First-principles data

We ran PBE on the HfTaC2(11-20) surface in R-3m (7.9 Å thick layer) and found that its vacuum work function is 3.68 eV.
When a (101) film of titanium(II) hydride (film thickness ~8 Å) is calculated with revPBE, the vacuum work function is 3.94 eV.
We ran PBEsol on the ordered Hf0.4Zr0.2Ti0.4N(010) surface in Imm2 (8.8 Å thick layer) and found that its vacuum work function is 2.37 eV.
We ran PBEsol on the TaW2(001) surface in Fmmm (20.2 Å thick layer) and found that its vacuum work function is 4.89 eV.
We ran PBEsol on the MnCoGe(11-20) surface in P6_3/mmc (6.0 Å thick layer) and found that its vacuum work function is 4.78 eV.
When the FeB-type titanium monosilicide(100) surface in Pnma (13.1 Å thick layer) is calculated with r²SCAN, the vacuum work function is 2.88 eV.
We ran PBE on a (0001) film of scandium sesquioxide (around 7 angstroms thick, outermost oxygen swapped out for selenium) and found that its vacuum work function is 4.81 eV.
When the (110) surface of TiMoN in I41md (7.4 Å film) is calculated with PBEsol, the vacuum work function is 3.56 eV.
We ran PBEsol on the (101) surface of FeCu4Al5 in P4/mmm (8.6 Å film) (remark: doubtful) and found that its vacuum work function is 4.49 eV.
We ran PBEsol on the (100) surface of MnFeB2 in Pmn21 (5.9 Å film) and found that its vacuum work function is 4.81 eV.
When the (100) surface of C54 TiGe2 in Fddd (6.3 Å film) is calculated with PBEsol, the vacuum work function is 4.08 eV.
We ran LDA on a sheet of graphite (C) in P63/mmc (4 layers) (remark: doubtful) and found that its vacuum work function is 4.53 eV. Experimentally, C (graphene, P63/mmc) has a work function of 4.6 eV (monolayer).
We ran LDA on a sheet of ordered Zr0.5Ti0.5Te2 and found that its vacuum work function is 5.17 eV.
We ran PBE on the ordered Zr0.5Ti0.5N(010) surface in Pmmn (6.7 Å thick layer) and found that its vacuum work function is 2.54 eV.
We ran PBE+D2 on the rutile ruthenia(001) surface (6.2 Å thick layer) and found that its vacuum work function is 4.40 eV. When RuO2 (tetragonal, P42/mnm) is measured, the work function is 5.2 eV.
We ran PBEsol on the PdPb2(101) surface in I4/mcm (6.8 Å thick layer) and found that its vacuum work function is 3.97 eV.
When a (001) film of nickel monosilicide (around 9 angstroms thick, outermost nickel swapped out for iron) is calculated with LDA (remark: doubtful), the vacuum work function is 4.76 eV.
When a (100) film of Cu3Sb (about 9 Å thick, with Li for the outermost Cu) is calculated with PBE, the vacuum work function is 3.62 eV.
When the (10-10) surface of alpha-NiS in P63/mmc (8.8 Å film) is calculated with PBE, the vacuum work function is 5.16 eV.
When the MoPAs(110) surface in Cmc2_1 (12.4 Å thick layer) is calculated with PBE, the vacuum work function is 4.92 eV.
When a sheet of HfSeTe in P3m1 (1-layer-thick film) is calculated with LDA (remark: doubtful), the vacuum work function is 5.06 eV.
When the AuIn4(100) surface in C2/m (9.2 Å thick layer) is calculated with PBEsol, the vacuum work function is 4.08 eV.
We ran PBEsol on the (10-10) surface of TaCu in R-3m (5.6 Å film) and found that its vacuum work function is 4.52 eV.
We ran PBE+D3(BJ) on a sheet of ZrCl in R-3m (3 layers) and found that its vacuum work function is 3.83 eV.
We ran LDA on the PdNiGeSi(001) surface in P2_1/m (12.0 Å thick layer) and found that its vacuum work function is 4.81 eV.
We ran r²SCAN on the LuAu2In(110) surface in Fm-3m (7.4 Å thick layer) and found that its vacuum work function is 4.10 eV.
We ran PBEsol on the (0001) surface of C40 TaSi2 in P6422 (11.0 Å film) and found that its vacuum work function is 4.51 eV. In the lab, TaSi2 (P6222) shows a work function of 4.71 eV (298 K).
When the InC(0001) surface in P6_3/mmc (7.5 Å thick layer) is calculated with PBEsol, the vacuum work function is 4.51 eV.
We ran PBEsol on the CoPt2Cu(110) surface in Pmmm (6.5 Å thick layer) and found that its vacuum work function is 5.29 eV.
We ran PBE on the TaNbC(11-20) surface in P3m1 (6.3 Å thick layer) and found that its vacuum work function is 3.49 eV.
We ran r²SCAN on the (010) surface of InGaS2Te in Imm2 (11.2 Å film) (remark: doubtful: the cell's symmetry or starting geometry may have kept it from a lower structure) and found that its vacuum work function is 5.57 eV.
We ran r²SCAN on the neutral point defect Te(Ga) in a sheet of gallium monotelluride (cell size N_atoms = 36) (remark: doubtful) and found that its vacuum work function is 4.82 eV.